DFT results

GGA-PBEsol gives Ag3Pt2 (I4/mmm) a volume of 15.8 Å³ per atom.
PET-OMat-S (machine-learned potential) predicts that AsCu3Se4 (P-43m) ([001] axis strained uniaxially by -2%) has a volume of 22.0 Å³ per atom.
GGA-PBEsol gives W4Ta3Mo9 (Pm-3m) (+0.8% biaxial strain in the (110) plane) a volume of 15.9 Å³ per atom.
r²SCAN+D3(BJ) predicts that C6H8N2O2 (P2_1/c) ((001) in-plane biaxial strain of -1.2%) has a volume of 8.4 Å³ per atom. In the lab, unstrained C6H8N2O2 (P21/c) shows a volume of 9.31 Å³/atom (293 K, diffraction).
GGA-PBEsol predicts that copper(II) hexafluorozirconate (CuZrF6) (P2/c) has a volume of 14.4 Å³ per atom.
GGA-PBEsol gives Al3InN3Sb (Cm) a volume of 15.7 Å³ per atom.
r²SCAN gives ZrSi2 (Cmcm) a volume of 16.8 Å³ per atom. Experiment gives it a volume of 16.71 Å³/atom (diffraction).
rVV10 gives C29H23OP (Cc) (under an applied pressure of 0.5 GPa) a volume of 9.7 Å³ per atom. Experiment gives C29H23OP (Cc) at ambient pressure a volume of 10.57 Å³/atom (273 K, diffraction).
GGA-PBEsol predicts that LiNbO3-type ZnGeO3 (R3c) (at 3 GPa) has a volume of 9.4 Å³ per atom.
AM05 predicts that silver aluminum sulfide (AgAlS2) (P3m1) ([11-20] axis strained uniaxially by -1%) has a volume of 17.8 Å³ per atom. In experiments on unstrained AgAlS2 (P3m1), the volume is 18.14 Å³/atom (diffraction).
GGA-PBEsol predicts that Mg4CdS3Se2 (R3m) has a volume of 19.0 Å³ per atom.
GGA-PBEsol predicts that ordered Sn0.75Ge0.25Te (P2/c) ([001] axis strained uniaxially by -1.5%) has a volume of 29.4 Å³ per atom.
optB88-vdW predicts that C3La2Mo2 (C2/m) ((100) in-plane biaxial strain of +3%) has a volume of 17.2 Å³ per atom.
GAM gives rock-salt indium phosphide (Fm-3m) a volume of 21.7 Å³ per atom. In experiments on InP (F-43m), the volume is 25.41 Å³/atom (diffraction).
LDA predicts that Mo5Zr3 (Im-3m) has a volume of 16.8 Å³ per atom.
rVV10 gives C4H6N2S2Sn (Pmmn) a volume of 13.7 Å³ per atom. Experiment gives C4H6N2S2Sn (Pmmn) a volume of 13.92 Å³/atom (174 K, diffraction).
GGA-PBEsol predicts that AlMnSi (P4/nmm) has a volume of 13.7 Å³ per atom.
GGA-PBEsol gives ordered Hg0.5Zn0.5Se (Pm) a volume of 25.5 Å³ per atom.
r²SCAN predicts that CuHg7 (Fmmm) has a volume of 23.0 Å³ per atom.
rev-vdW-DF2 predicts that platinum disulfide (PtS2) (R-3m) (under an applied pressure of 8 GPa) has a volume of 19.3 Å³ per atom. In the lab, PtS2 (P-3m1) at ambient pressure shows a volume of 18.26 Å³/atom (diffraction).
PET-OMat-S (machine-learned potential) gives MnN3Sr3 (P6_3/m) ((0001) in-plane biaxial strain of +0.5%) a volume of 19.7 Å³ per atom.
SCAN gives BiCl6MgRb (P312) (under an applied pressure of 4.5 GPa) a volume of 26.4 Å³ per atom.
rVV10 gives MnNi2RhSe8 (C2/m) (under an applied pressure of 2 GPa) (remark: not the ground state) a volume of 19.3 Å³ per atom.
HSE gives Cu3ZnTe4 (P-43m) a volume of 24.0 Å³ per atom.